First-principles data

Li replacing Ga (Li_Ga) (site 3 of 3) in Y4ZnGa3 intermetallic [#25] (substitution level 1/12) was studied in r²SCAN+SOC, where its N(E) within ~0.4 eV of EF equals 0.880 states/eV per atom.
Within EAM (force field), Zr4Ti4CuAg3 intermetallic [#107] (remark: doubtful: it relaxed to a cell whose proportions differ from the given one's by over 8%) is found to have a Hill-averaged shear modulus GH of 27.49 GPa, a VRH-averaged elastic modulus E of 76.48 GPa, a max. Γ phonon freq. (computed cell) of 268.0 cm^-1, a polycrystalline Poisson's ratio ν (Hill average) of 0.391, a polycrystalline P-wave velocity of 4.701 km/s and a transverse elastic wave velocity in the polycrystal of 1.989 km/s.
The (1 0 1) face of YMn2Ga4 intermetallic [#139] (12.1 Å thin film) was studied in HSEsol, where its magnetic moment per atom equals 1.1 μB/atom.
An atomically thin sheet of palladium tin selenide PdSnSe3 [#11] (2-layer) was studied in LDA (VWN) (remark: doubtful: the k-mesh, or the interpolation on it, may be too coarse), where its N(E) within ~0.2 eV of EF equals 0.369 states/eV per atom.
Within r²SCAN, the yttrium iridium aluminum boride YIr3AlB [#194] is found to have a theoretical band gap of 0.0 eV.
Co10CuNi intermetallic [#8] was studied in OFR2, where its N(E) within ~0.4 eV of EF equals 0.911 states/eV per atom, its spin polarization P close to the Fermi level equals -64.55 % and its largest atomic spin magnetic moment equals 1.710 μB.
Within r²SCAN, the (001) surface of TiCuB [Cmcm] (6.0 Å film) is found to have a surface energy γ of 3.0 J m⁻².
ScAu2Zn2Ga intermetallic [#164] was studied in HSE06, where its theoretical band gap equals 0.0 eV.
Ru replacing Co (Ru_Co) in TaMnCoGa intermetallic [#216] (substitution level 1/8) was studied in r²SCAN, where its theoretical energy gap between occupied and unoccupied states equals 0.000 eV.
Sb substituting for Ge (site 2 of 2) in La8PtGe5 [I-4] (1 in 10) was studied in HSE06, where its theoretical energy gap between occupied and unoccupied states equals 0.000 eV.
A neutral Ga-on-In antisite (site 1 of 2) in In2GaAsSb2 [P-4m2] (24-atom cell, from the pure elements) was studied in HSE06 (remark: doubtful: it includes the strain energy of another functional's geometry), where its E_form equals 0.0 eV.
the barium tantalum oxide Ba5Ta4O15 [#164] was studied in DD-r²SCANH, where its theoretical maximum gap around the Fermi energy equals 5.413 eV and its theoretical energy gap between occupied and unoccupied states equals 5.413 eV. In the lab, Ba5Ta4O15 (P-3m1) shows a band gap of 3.98 eV (powder, UV-vis diffuse reflectance).
the (11-20) ordered In0.2Ga0.8P surface [#160] (7.8 Å thin film) was studied in HSE06, where its theoretical Eg^dir equals 2.389 eV.
Within HSE12s, Ni6Cu3Sn2Sb [P-3m1] is found to have a N(E) within ~0.4 eV of EF of 0.339 states/eV per atom.
Fe1 P4 Si4 [#1] was studied in HSE06, where its theoretical band gap equals 1.8 eV. Experiment gives Fe1 P4 Si4 (P1) a band gap of 1.18 eV (powder, diffuse reflectance).
Ba3MgGe2 [Ibam] was studied in HSE06, where its theoretical band gap equals 0.5 eV.
Within PBEsol+DMFT, Sc3RhGa2 intermetallic [#123] is found to have a highest long-lived on-site d-electron moment in the paramagnetic (PM) phase of 0.061 μB, a highest instantaneous on-site magnetic moment of the d electrons of 1.215 μB and a QP mass enhancement of 1.035.
The (001) surface of PtAu [P4/nmm] (8.1 Å film) was studied in PET-OMat-S (machine-learned potential), where its surface energy γ equals 1.0 J m⁻².
Within PBEsol, La3RhIn3Sn2 intermetallic [#189] is found to have a formation energy of -0.7 eV per atom.
NbNi3 intermetallic [#194] was studied in r²SCAN, where its N(E) within ~0.2 eV of EF equals 0.535 states/eV per atom.
Within r²SCAN+rVV10, the (10-11) face of magnesium manganese fluoride MgMn2F6 [#148] (9.2 Å thin film) is found to have a largest atomic spin magnetic moment of 4.330 μB.
Within r²SCAN+D3(BJ), In substituting for Sn in Ba3SnN [Pm-3m] (1 in 8) is found to have a N(E) within ~0.4 eV of EF of 1.146 states/eV per atom.
Within r²SCAN+SOC, a neutral missing Se atom (V_Se) in Nb4 S2 Se2 Ta1 [#12] (cell size N_atoms = 27) is found to have a N(E) within ~0.4 eV of EF of 0.544 states/eV per atom.
Neutral antisite Sb on the As sublattice (Sb_As) (site 5 of 5) in As5 Ga2 In6 Sb3 [#8] (cell size N_atoms = 32) was studied in r²SCAN0, where its theoretical maximum gap around the Fermi energy equals 1.130 eV and its theoretical energy gap between occupied and unoccupied states equals 1.130 eV.
Within LDA, Pt5Pd2Zn [Pbam] is found to have a N(E) within ~0.4 eV of EF of 1.117 states/eV per atom.
Within r²SCAN+rVV10, the (1 0 0) face of lanthanum cobalt telluride La4CoTe2 [#139] (9.7 Å thin film) is found to have a N(E) within ~0.2 eV of EF of 0.947 states/eV per atom.
Within vdW-DF3-opt2, a neutral W vacancy in HfWSi [Pnma] (24-atom cell, from the pure elements) (remark: doubtful: it includes the strain energy of another functional's geometry) is found to have an E_form of 2.2 eV.
Within LDA, an atomically thin sheet of Pd1 S1 Se1 [#156] (5-layer) (remark: doubtful) is found to have a workfunction of 4.9 eV.
Within PET-OMat-S (machine-learned potential), SrCaMg6 [P4/mmm] is found to have a Hill-averaged shear modulus GH of 13.57 GPa, a VRH-averaged elastic modulus E of 35.15 GPa, a max. Γ phonon freq. (computed cell) of 217.4 cm^-1, a polycrystalline Poisson's ratio ν (Hill average) of 0.295, a polycrystalline P-wave velocity of 4.717 km/s and a transverse elastic wave velocity in the polycrystal of 2.542 km/s.
Within HSE06, the (1 0 1) face of RhCo2Ni2Al5 intermetallic [#123] (5.6 Å thin film) is found to have a magnetic moment per atom of 0.3 μB/atom.
Sb replacing Pb (Sb_Pb) (site 1 of 2) in lead tin sulfide Pb7SnS8 [#139] (substitution level 1/14) was studied in PET-OMAD-S (machine-learned potential), where its energy of substitution equals 1.0 eV.
C replacing N (C_N) (site 1 of 3) in Cl1 N5 S5 [#15] (substitution level 1/20) was studied in r²SCAN+D3(BJ)-ATM, where its energy of substitution equals 2.2 eV.